Simulation summary

monoclinic ZrTa₂Nb₂ (space group C2/m) by r2SCAN -> volume 18.9 Å³/atom
tetragonal Ag₂HgSiSe₄ (space group I-42m), shear strain of +6.75% between the [110] and [001] directions by HSE06 -> computed smallest direct gap 0.983 eV, energy relative to the unstrained cell 7.652 meV/atom, shear stress 1.377 GPa
orthorhombic Si₂Ge₃C (space group Imm2), +0.5% (001) biaxial strain by HSE06 (remark: without LO-TO splitting) -> top optical phonon 667 cm-1
rhombohedral MgLu₂HfO₆ (space group R-3) by HSE06+BSE -> refractive index at 589 nm with excitons 2.069
CrGe2 (space group P6222) by SevenNet-l3i5 (machine-learned potential) -> energy of formation 0.04 eV/atom
rhombohedral ordered In₀.₅Ga₀.₅Se₀.₇₅Te₀.₂₅ (space group R3m) by LDA -> volume 27.3 Å³/atom
rhombohedral LaSc₂N (space group R-3m) by PBEsol -> resistivity times mean free path, ρλ (along c) 26.44 10⁻¹⁶ Ω m²
dehydroxylated pyrophyllite (Al2Si4O11) (space group P-1), +1.5% uniaxial strain along [010], other dimensions held by r²SCAN+D3(BJ) -> computed band gap 4.93 eV
L21 MnPd₂In, ε_biax = +1.5% in the (001) plane, all other strains zero by WC -> density of states within about 0.2 eV of the Fermi level 0.489 states/eV per atom, mean Fermi velocity 7.048 10⁵ m/s, spin polarisation near the Fermi level -21.79 %, largest spin moment on one atom 4.015 μB; vs experiment: unstrained MnPd2In (Fm-3m): ordered moment = 4.3 μB (powder, for Mn, neutron diffraction)
Sb3Ga2As5 (space group R3m) by PBEsol (remark: without LO-TO splitting) -> top optical phonon 273 cm-1
orthorhombic LaLu₃Se₄F₄ (space group Imm2) by PET-MAD-S 1.6 (machine-learned potential) (remark: doubtful: the cell and its end members may not have kept one structure) -> energy of mixing from LuSeF and LaSeF in the Cmcm structure 31.33 meV/atom
tetragonal V₂RhGa (space group P4/mmm) by r2SCAN -> volume 13.5 Å³/atom
InAlSb2 (space group Pmmn) by HISS (remark: doubtful: it relaxed to a cell whose proportions differ from the given one's by over 8%) -> density of states within about 0.2 eV of the Fermi level 0.284 states/eV per atom
LaMoN3 (space group P21/m) by r2SCAN -> energy of formation -1.07 eV/atom
tetragonal Fe₅Al₄Si (space group P4/mmm), -1.5% (110) biaxial strain by PBEsol (remark: without LO-TO splitting) -> top optical phonon 391 cm-1
monoclinic BaSr₅SSe₃Te₂ (space group Cm), -1.6% uniaxial deformation along [100] by HSE06 -> longest distance from Ba to its first shell of neighbours 3.339 Å, mean transverse strain 0.288 %
tetragonal YCuMg₅ (space group P4/mmm) by vdW-DF-C09 -> volume 22.5 Å³/atom
monoclinic In₆NbSbTe₄ (space group C2/m) by HSEsol -> computed band gap 0.00 eV
rhombohedral ordered Ca₂NCl₀.₅I₀.₅ (space group R-3m) by r²SCAN+D3(BJ)-ATM (remark: without LO-TO splitting) -> top optical phonon 499 cm-1
rhombohedral ordered Sc₀.₂₅In₀.₅Al₀.₂₅N (space group R-3m), +2.4% (0001) biaxial strain by PBEsol -> energy relative to the unstrained cell 17.16 meV/atom, mean in-plane stress, positive in tension 10.16 GPa
tetragonal W₃Al₂ (space group P4/mbm) by r²SCAN+rVV10 -> volume 15.0 Å³/atom
tetragonal Zr₅Co (space group P4/mmm), in the Ti₅Co lattice by HSE06 -> computed band gap 0.00 eV
LaAgMo2O8 (space group I-4), +1.5% biaxial strain in the (001) plane by r2SCAN -> computed smallest direct gap 2.888 eV
hexagonal ZnO (zinc oxide) (space group P6₃mc), +0.5% (11-20) biaxial strain by HSE06 -> lattice constant a 3.243 Å, lattice constant c 26.47 Å, density 5.635 g/cm³, mean distance to the nearest neighbour 1.981 Å, shortest distance from Zn to its first shell of neighbours 1.980 Å, longest distance from Zn to its first shell of neighbours 1.985 Å; vs experiment: unstrained ZnO (hexagonal, P63mc): density = 5.7 g/cm³ (293 K)
NbV5Ir2 (space group P-4m2) by RPA@r²SCAN -> energy of mixing from Nb3Ir and V3Ir in the Pm-3n structure 37.25 meV/atom
trigonal Cd₅ZnS₅Se (space group P3m1) by evGW0@r²SCAN -> computed band gap 2.34 eV
Li4OBr2 (space group I4/mmm) by PBEsol -> volume 14.7 Å³/atom
BaAs2Bi (space group C2/m) by PBEsol -> energy of formation -0.52 eV/atom
K3ScCl6 (space group R-3) by PBEsol -> bulk modulus 17 GPa
orthorhombic Mn₄Zn₃GaGe₄ (space group Amm2) by MACE-MPA-0 (machine-learned potential) -> energy of formation -0.08 eV/atom
tetragonal SnPbTi₂O₆ (space group I4mm) by r2SCAN -> computed band gap 1.39 eV
tetragonal V₂Co₃ (space group I4/mmm) by r2SCAN -> volume 11.4 Å³/atom